1. AuNiY2C (P4/mmm): HSE computed band gap 0.0 eV
2. Rb2Ca2AsSb (P4mm): DFT-LDA computed band gap 1.2 eV
3. In4AsP3 (Pm-3m), +2% uniaxial strain along [110], other dimensions held: HSE computed band gap 0.0 eV
4. AgScBaS2Se (Cmcm): evGW@r2SCAN computed band gap 2.8 eV
5. Ba2SeTe (R-3m), on the lattice of Pb2SeTe: HSE computed band gap 1.7 eV
6. hafnium silicate (F-43m): v2-sregTM computed band gap 4.8 eV; vs experimental value: HfSiO4 (amorphous): band gap 6.0 eV
7. SrSb2SnO6 (R3), +1.5% uniaxial strain along [0001]: HSE computed band gap 4.3 eV
8. L12 MgPt3: HISS computed band gap 0.0 eV
9. CaCsP (P-62m): TASK computed band gap 0.8 eV
10. GaSr2PO6 (I4/m), on the lattice of Sr2GaSbO6: PBE0 computed band gap 2.5 eV
11. CuZn3 (P6_3/mmc): HSEsol+SOC computed band gap 0.0 eV
12. LaLi2NaP2 (P-3m1): HSE computed band gap 1.2 eV
13. InAl4SbAs4 (R3m), +0.5% biaxial strain in the (11-20) plane: GGA-PBEsol computed band gap 0.5 eV
14. Mg4RbSb3 (P4/mmm), at 2 GPa: HSE computed band gap 1.1 eV
15. InGa4P3As2 (R3m), +1% uniaxial strain along [11-20]: HSE computed band gap 1.5 eV
16. NbSrNO2 (P4mm): HSE computed band gap 3.3 eV; vs experimental value: NbSrNO2 (alloy, I4/mcm): band gap 1.9 eV (optical absorption edge)
17. silver niobate (P4mm): M06-SX computed band gap 3.4 eV; vs experimental value: AgNbO3 (perovskite): band gap 2.7 eV (approximate value)
18. Al5Cu (P-3m1): HSE computed band gap 0.0 eV
19. Ga2VTa (Amm2), +1.6% biaxial strain in the (001) plane: MS-PBEl computed band gap 0.0 eV
20. MgHgS2 (P3m1), +2.25% uniaxial strain along [1-100]: AM05 computed band gap 0.5 eV
21. BaLi2Te2 (P-3m1): GGA-PBEsol computed band gap 2.0 eV
22. CdMg3Ca2Sb4 (Cm): HSE06@PBE computed band gap 1.2 eV
23. GeSSe (P3m1): HSE06+D3(BJ) (remark: doubtful) computed band gap 0.3 eV
24. Al2CuNi (R3m): GGA-PBEsol computed band gap 0.0 eV
25. Fe2MnRu6Nb3 (Immm): r²SCAN computed band gap 0.0 eV
26. CuAu-I-type MnIr, +2.25% uniaxial strain along [001]: HSE computed band gap 0.0 eV
27. antiperovskite Sc3InN (Pm-3m), -1% uniaxial strain along [111]: GGA-PBEsol computed band gap 0.0 eV
28. SnIn2Hf (I-4m2): HSE computed band gap 0.0 eV
29. ditungsten nitride (P6_3/mmc), +1.6% biaxial strain in the (0001) plane, other dimensions held: OFR2 computed band gap 0.0 eV
30. PdCsO6Br (P312), on the lattice of CsPdO6I: GGA-PBEsol computed band gap 1.1 eV
31. InPt5P (P4/mmm): N12-SX computed band gap 0.0 eV
32. Pb4F4I3Br (I4mm): HSE computed band gap 2.8 eV